PBE run on ScGaO3 (#155), biaxial ε_∥ = -1%, (0001) plane finished: energy difference ΔE with respect to the unstrained lattice = 2.710 meV atom⁻¹, ⟨σ_∥⟩ (tension positive) = -3.704 GPa
PBEsol run on InBSb2 (R3m) finished: density of states within about 0.2 eV of the Fermi energy = 0.216 states/eV per atom, mean Fermi velocity ⟨v_F⟩ = 4.666 10⁵ m/s
PBE run on Li4GeCS6 (#8) finished: E_f = -0.66 eV atom⁻¹
PBE run on TaNbP2 (#44), uniaxially strained by +0.5% along [010] finished: energy difference ΔE with respect to the unstrained lattice = 0.312 meV atom⁻¹, axial stress under uniaxial loading (tensile positive) = 1.273 GPa
PBEsol run on Li2TaNbO6 (C2), -1% uniaxial strain along [010] finished: maximum first-shell bond length around niobium = 2.023 angstrom, mean transverse strain ε_trans = 0.101 %
LAK run on kesterite Cu2ZnSnSe4 (#82), biaxial ε_∥ = -1.5%, (001) plane finished: theoretical energy band gap = 0.39 eV; vs lab value: unstrained Cu2ZnSnSe4 (I-4): band gap 0.98 eV (powder, diffuse reflectance)
r2SCAN run on half-Heusler MgCuSn finished: lowest Γ-point phonon frequency excluding acoustic modes (imaginary reported as negative) = 163.2 1/cm
PBEsol run on Nb2Cd3Bi4 (P-43m) finished: volume per atom = 30.6 Å^3/atom
PET-OMat-S (machine-learned potential) run on HfNbTi2O8 (#35) finished: bulk modulus K = 203 GPa
PBE run on trigonal Te, biaxial ε_∥ = -1%, (0001) plane (remark: doubtful: the gap is so narrow that the bands may be crossed or inverted) finished: theoretical energy band gap = 0.10 eV; vs lab value: unstrained Te (P3121): band gap 0.33 eV (298 K)
HSE06@PBE run on cubic LaAlO3 (#221), biaxial ε_∥ = +1.5%, (110) plane finished: theoretical min. direct gap = 5.150 eV; vs lab value: unstrained LaAlO3 (perovskite, R-3c): band gap 5.6 eV
PBE+U+D3(BJ) run on WMoSe4 (P-6m2) finished: volume per atom = 19.8 Å^3/atom
PBE run on Ge4Si5C5 (#8), uniaxially strained by -2.4% along [100] finished: density of states within about 0.4 eV of the Fermi energy = 0.154 states/eV per atom
Stillinger-Weber (force field) run on HgZn2SeTe2 (P3m1) (remark: without LO-TO splitting) finished: ω_max(Γ) = 303 1/cm
r2SCAN run on Cd3S2Te (#156) finished: lowest Γ-point phonon frequency excluding acoustic modes (imaginary reported as negative) = 28.05 1/cm
r2SCAN run on Fe (#229), starting from orthorhombic Fmmm finished: density of states within about 0.2 eV of the Fermi energy = 0.590 states/eV per atom, mean Fermi velocity ⟨v_F⟩ = 5.101 10⁵ m/s, spin polarization near the Fermi level = -64.82 %, max. atomic spin moment m_s = 2.758 Bohr magnetons; vs lab value: ordered moment 2.175 μB (α, for Fe, 300 K, spin moment)
PW91 run on Hf2SSeTe2 (P3m1), P3m1 order with 30% unlike pairs finished: density of states within about 0.4 eV of the Fermi energy = 0.236 states/eV per atom
PBE run on BaSrCr2O6 (#225), (001)-plane biaxial strain: +3%, cell clamped out of plane finished: magnetization M = 0.00 Bohr magnetons per atom
HSE06@PBE run on 3R-MoS2, (0001)-plane biaxial strain: -3%, cell clamped out of plane finished: theoretical energy band gap = 1.25 eV
PBE+D3(BJ) run on HfZrSe2Te2 (#6), uniaxially strained by -1% along [010] finished: maximum first-shell bond length around zirconium = 2.900 angstrom, mean transverse strain ε_trans = 0.179 %
r2SCAN run on In4Al2N5P (#156) finished: theoretical energy band gap = 0.00 eV
PBE run on CaPbAl4Te8 (#89) finished: volume per atom = 32.6 Å^3/atom
MACE-MPA-0 (machine-learned potential) run on KEuHfWO6 (F-43m), at 3 GPa finished: volume per atom = 13.4 Å^3/atom
rigid-ion Morse (force field) run on BaCaTi2O6 (#121) (remark: doubtful) finished: G_VRH = 95.37 GPa, polycrystalline Young's modulus (Hill) = 240.7 GPa, Poisson's ratio (Voigt–Reuss–Hill average) = 0.262, longitudinal sound velocity v_l (polycrystalline) = 7.656 km s⁻¹, aggregate shear-wave velocity V_S = 4.349 km s⁻¹, Debye temperature Θ_D from the average sound velocity = 626.0 K
PBEsol run on AuBi4 (#125) finished: volume per atom = 28.6 Å^3/atom
MACE-MPA-0 (machine-learned potential) run on RuCo4Cu (#12) finished: E_f = 0.16 eV atom⁻¹
PBE run on TiGe (F-43m) (remark: doubtful: the cell is unstable against strain in DFT) finished: elastic modulus C11 = 64.30 GPa, elastic modulus C44 = -6.02 GPa
PBE+D3(BJ) run on In2Ga2Se3Te (P3m1), +1% biaxial strain in the (0001) plane finished: theoretical energy band gap = 0.00 eV
PBEsol run on rhombohedral Al4C3 (#166) finished: ρ_calc = 2.973 g/cm3, nearest-neighbor distance averaged over all atoms = 1.966 angstrom, cell length a = 3.339 angstrom, lattice constant c = 24.99 angstrom, first-shell ⟨d⟩ at the Al site = 2.042 angstrom; vs lab value: density 3 g/cm³ (X-ray density, X-ray diffraction), a = 3.338, c = 25.117 Å (D7_1)
PBE0 run on wurtzite CdTe, wurtzite starting geometry finished: theoretical min. direct gap = 2.150 eV; vs lab value: CdTe (wurtzite, P63mc): band gap 1.53 eV (nanostructure, micro-photoluminescence)
SevenNet-0 (machine-learned potential) run on AuMnSb (#119) (remark: doubtful) finished: G_VRH = 1.82 GPa, polycrystalline Young's modulus (Hill) = 5.41 GPa, Poisson's ratio (Voigt–Reuss–Hill average) = 0.488, longitudinal sound velocity v_l (polycrystalline) = 2.939 km s⁻¹, aggregate shear-wave velocity V_S = 0.445 km s⁻¹, Debye temperature Θ_D from the average sound velocity = 53.64 K
PBEsol run on TiO2 (#29), under 7.5 GPa finished: volume per atom = 9.0 Å^3/atom; vs lab value: TiO2 (P42/mnm) at ambient pressure: volume 10.39 Å³/atom (diffraction)